{"compound": "WLi2O4-I", "method": "optB88-vdW", "calculated least direct gap [eV]": 5.08}
{"compound": "Ti4O7", "space_group": "P-1", "system": "on the r2SCAN+U structure", "method": "CAM-B3LYP", "calculated band gap [eV]": 4.40, "measured": "Ti4O7 (phase not stated): optical gap 0.25 eV (low-temperature phase, approximate, optical absorption onset)"}
{"compound": "bcc Fe", "space_group": "Im-3m, no. 229", "method": "revPBE+D3", "lattice constant a [Å]": 2.804, "measured": "a = 2.867 Å (bcc, 298 K, X-ray diffraction)"}
{"compound": "rocksalt LaSe", "space_group": "Fm-3m, no. 225", "method": "LAK", "volume [Å³ per atom]": 29.8, "measured": "volume 27.60 Å³/atom (diffraction)"}